Computed values

LDA run on InTe (P6_3/mmc) finished: volume = 29.1 Å^3/atom [lab value: InTe (Fm-3m): volume 29.22 Å³/atom (diffraction)]
PBE run on Si4C3Ge (Cm), point defect As_C (site 2 of 3), 16.7% As finished: average DOS within approximately ±0.4 eV of the Fermi level = 0.119 states/eV per atom
PET-OMat-S (machine-learned potential) run on PdGa2Al2Ge (R3m) (remark: without LO-TO splitting) finished: top zone-centre optical mode = 276 1/cm
PW91 run on CoPt2Ni2 (Imm2) finished: net magnetic moment μ = 0.76 μ_B/atom
PBE run on ε-Bi2O3(001), 11.2 Å film (remark: doubtful: it includes the strain energy of another functional's geometry) finished: surface energy σ = 0.82 J m⁻²
PBEsol run on CaPdAuSi2 (F222) finished: volume = 17.8 Å^3/atom
PET-OMat-S (machine-learned potential) run on SrNi2Ge2(101) (I4/mmm), 3.8 Å film finished: surface energy σ = 0.90 J m⁻²
r2SCAN run on ordered AlSb0.25As0.75 (P-43m), point defect Al_As⁰, 32-atom cell (remark: doubtful) finished: net spin magnetisation per cell = 2 μB
PBEsol run on ZrVSe4(010) (Pc), 19.0 Å film finished: electron work function = 5.21 eV
PBE run on ZrTi5N6 (C2/m), point defect Zr_Ti⁰ (site 1 of 3), 24-atom cell finished: average DOS within approximately ±0.4 eV of the Fermi level = 0.402 states/eV per atom
LDA run on AlNbCo6 (P4/mmm) finished: unit-cell edge length a = 3.543 Å, unit-cell parameter c = 6.893 Å
WC run on gray tin (Sn) (remark: doubtful) finished: average DOS within approximately ±0.2 eV of the Fermi level = 0.062 states/eV per atom
PBE+D3(BJ) run on HfZrNbS6 (Cm) finished: unit-cell edge length a = 12.95 Å, unit-cell edge length b = 3.501 Å, unit-cell parameter c = 8.359 Å, cell angle beta (conventional cell) = 105.2 °
SevenNet-0 (machine-learned potential) run on Na4CuPdF8 (P-1), point defect V_F⁰ (site 3 of 4), 28-atom cell, from the pure elements finished: E_f = 2.55 eV
PBEsol run on rocksalt BaTe(110) (Fm-3m), 4.9 Å film finished: mean NN distance = 3.285 Å, slab thickness d between the centres of the outermost atoms = 2.413 Å, shortest nearest-neighbor distance = 3.285 Å
PET-OMAD-S (machine-learned potential) run on Au2CuSn3 (P-3m1) finished: lowest optical phonon frequency at Γ (imaginary shown as negative) = 32.79 1/cm
LDA run on Si2GeSn (P3m1), Bi substituting for Ge, 1 in 9 finished: average DOS within approximately ±0.4 eV of the Fermi level = 0.198 states/eV per atom
SevenNet-l3i5 (machine-learned potential) run on hexagonal Ag2O (P-3m1), point defect V_Ag⁰, 27-atom cell, O-rich finished: E_f = 1.38 eV
LDA run on 3R-MoSSe finished: theoretical min. direct gap = 1.655 eV
PET-OMat-S (machine-learned potential) run on ordered Cd0.5Hg0.5Se0.25Te0.75 (P3m1) finished: Hill-averaged shear modulus GH = 13.02 GPa, modulus of elasticity (Hill average) = 34.76 GPa, C11 = 53.78 GPa, C12 = 29.11 GPa, C13 = 22.18 GPa, C33 = 60.97 GPa
GFN1-xTB (tight binding) run on ordered Ge0.3Si0.7 (P1), point defect Sb_Ge (site 3 of 3), 1 in 9 (remark: doubtful: the k-points may have missed a band edge, or a crossing of bands) finished: theoretical largest spacing between adjacent energy levels near the Fermi level = 0.317 eV, theoretical energy gap between occupied and unoccupied states = 0.000 eV [lab value: Ge0.3Si0.7 (alloy, amorphous): optical gap 1.5 eV (film, hydrogenated (a-SiGe:H), Tauc plot)]
r2SCAN run on C54 TiSi2 (Fddd), neutral Ti vacancy, 36-atom cell finished: average DOS within approximately ±0.4 eV of the Fermi level = 0.381 states/eV per atom
PBEsol run on CdZn2Se3 (P6_3mc) finished: unit-cell edge length a = 4.070 Å, unit-cell parameter c = 20.23 Å, ρ = 5.493 g/cm³, mean NN distance = 2.470 Å, shortest nearest-neighbor distance = 2.435 Å
SevenNet-l3i5 (machine-learned potential) run on Lu3InAl4O12 (R3) finished: volume = 10.4 Å^3/atom